DFT results

With MACE-MPA-0 (machine-learned potential), we obtain for MnSb4 (space group Fmmm) (remark: doubtful) a volume of 27.6 Å³/atom. Calculations on monoclinic Sc4InSeS2 (space group P2/m) with PBEsol yield a volume of 19.3 Å³/atom. With EAM (force field), we obtain for CoPt2Ni9 (space group P4/mmm) a volume of 11.3 Å³/atom. With r²SCAN, we obtain for cubic Sr4Ga6O12S (space group I-43m) (biaxially strained by +2.25% in the (001) plane) a volume of 18.9 Å³/atom. With PET-OMat-S+D3(BJ) (machine-learned potential), we obtain for Hf4ZrS6Se4 (space group P3m1) (at 2 GPa) a volume of 21.6 Å³/atom. With HSE06+D3, we obtain for monoclinic C6Br2N4S2 (space group P21/c) (at p = 6 GPa) a volume of 13.3 Å³/atom. With PBEsol, we obtain for tetragonal SnV4CGe4 (space group I-4m2) a volume of 19.6 Å³/atom. Calculations on hexagonal BaAgBi (space group P63/mmc) with MACE-MPA-0 (machine-learned potential) yield a volume of 33.6 Å³/atom. Experiment gives BaAgBi (P63/mmc) a volume of 32.39 Å³/atom (diffraction). With PBEsol, we obtain for monoclinic Ge5C7 (space group Cm) a volume of 11.1 Å³/atom. Calculations on triclinic H3Te2 (space group P1) with r2SCAN+D3(BJ) yield a volume of 20.4 Å³/atom. With r²SCAN, we obtain for tetragonal La2Dy2Ge2O (space group I4/mmm) a volume of 24.8 Å³/atom. Calculations on rhombohedral Sn4HgSe2Te3 (space group R3m) with r²SCAN yield a volume of 29.5 Å³/atom.